First-principles data

orthorhombic CoPtP [Pnma, orthorhombic] was studied in DFT-r2SCAN, where its cell volume per atom equals 12.8 Å³/atom.

Within DFT-r2SCAN, tetragonal Sm₂Ni₂Si₂I [I4/mmm, tetragonal] is found to have a cell volume per atom of 21.9 Å³/atom.

rock-salt BaO [Fm-3m] was studied in DFT-r2SCAN, where its cell volume per atom equals 21.3 Å³/atom.

CuBe4AlO6 [P63/mmc] was studied in r2SCAN+U, where its cell volume per atom equals 7.8 Å³/atom.

K4AgAsSe [R3m] was studied in r2SCAN+rVV10, where its cell volume per atom equals 35.5 Å³/atom.

Within DFT-r2SCAN, cubic MgHfIr₂ [Fm3̄m, cubic] is found to have a cell volume per atom of 16.0 Å³/atom.

rhombohedral LaPaO₄ [R3̄m, rhombohedral] was studied in DFT-r2SCAN, where its cell volume per atom equals 14.2 Å³/atom.

Experiment gives TiO2 (P42/mnm) a volume of 10.41 Å³/atom (diffraction). TiO2(B) [C2/m] was studied in r2SCAN+U+rVV10, where its cell volume per atom equals 11.9 Å³/atom.

As measured, YCrB4 (Pbam) has a volume of 9.87 Å³/atom (diffraction). orthorhombic YCrB₄ [Pbam, orthorhombic] was studied in r2SCAN+rVV10, where its cell volume per atom equals 9.8 Å³/atom.

Within DFT-r2SCAN, orthorhombic CoOsP [Pnma, orthorhombic] is found to have a cell volume per atom of 12.9 Å³/atom.

tetragonal La₂Hf₃Te₂ [I4/mmm, tetragonal] was studied in DFT-r2SCAN, where its cell volume per atom equals 28.0 Å³/atom.

Within r2SCAN+rVV10, hexagonal Zr₅Bi₃ [P6₃/mcm, hexagonal] is found to have a cell volume per atom of 23.6 Å³/atom.

Measurements on Ga2S3 (Cc) find a volume of 21.34 Å³/atom (294 K, diffraction). Within DFT-r2SCAN, Ga2S3 [C2/m] is found to have a cell volume per atom of 19.5 Å³/atom.

Within DFT-PBEsol, tetragonal CaB₂C₂ [P4/mbm, tetragonal] is found to have a cell volume per atom of 10.4 Å³/atom.

orthorhombic AgHgTeI [P2₁2₁2₁, orthorhombic] was studied in r2SCAN+rVV10, where its cell volume per atom equals 33.3 Å³/atom.

Within DFT-r2SCAN, tetragonal triiron boride [I4̄, tetragonal] is found to have a cell volume per atom of 9.9 Å³/atom.

Experiment gives W (Pm-3n) a volume of 16.42 Å³/atom (diffraction). A15 tungsten was studied in DFT-r2SCAN, where its cell volume per atom equals 16.1 Å³/atom.

Within r2SCAN+U, orthorhombic Fe₂VO₄(AsO₄) [Pmmn, orthorhombic] is found to have a cell volume per atom of 11.8 Å³/atom.

orthorhombic Mg₁₄GeTe₁₆ [Cmm2, orthorhombic] was studied in r2SCAN+rVV10, where its cell volume per atom equals 33.6 Å³/atom.

La2NiHfO6 [P21/c] was studied in DFT-r2SCAN, where its cell volume per atom equals 13.0 Å³/atom.

Within DFT-r2SCAN, tetragonal Li₃AgIn₄S₈ [P4̄, tetragonal] is found to have a cell volume per atom of 23.3 Å³/atom.

Within DFT-r2SCAN, tetragonal Sr₆In₂NF [I4/mmm, tetragonal] is found to have a cell volume per atom of 29.6 Å³/atom.

When IrTe2 (C2) is measured, the volume is 23.77 Å³/atom (100 K, diffraction). trigonal iridium ditelluride (IrTe₂) [P3̄m1, trigonal] was studied in DFT-r2SCAN, where its cell volume per atom equals 25.1 Å³/atom.

Within DFT-r2SCAN, AlWO4F [C2/c] is found to have a cell volume per atom of 14.0 Å³/atom.

Within DFT-r2SCAN, Bi2UO6 [P-3m1] is found to have a cell volume per atom of 13.9 Å³/atom.

Measurements on VP2O7 (P-1) find a volume of 13.61 Å³/atom (293 K, diffraction). Within r2SCAN+U, triclinic VP₂O₇ [P1̄, triclinic] is found to have a cell volume per atom of 12.6 Å³/atom.

cubic Fe₃Co₄Al [Im3̄m, cubic] was studied in DFT-r2SCAN, where its cell volume per atom equals 11.4 Å³/atom.

In the lab, NiP (Pbca) shows a volume of 12.72 Å³/atom (diffraction). Within DFT-r2SCAN, orthorhombic nickel monophosphide (NiP) [Cmcm, orthorhombic] is found to have a cell volume per atom of 13.2 Å³/atom.

Mn4CoBi4 [C2/m] was studied in DFT-r2SCAN, where its cell volume per atom equals 21.9 Å³/atom.

In experiments on Al2SiO5 (Pnma), the volume is 10.38 Å³/atom (298 K, diffraction). sillimanite (Al₂SiO₅) was studied in DFT-r2SCAN, where its cell volume per atom equals 10.4 Å³/atom.

Experiment gives Ni2SiO4 (Pnma) a volume of 10.10 Å³/atom (298 K, diffraction). Ni2SiO4 [Pnma] was studied in DFT-HSE06, where its cell volume per atom equals 10.1 Å³/atom.

Within DFT-r2SCAN, rhombohedral KAcONH [R3m, rhombohedral] is found to have a cell volume per atom of 17.4 Å³/atom.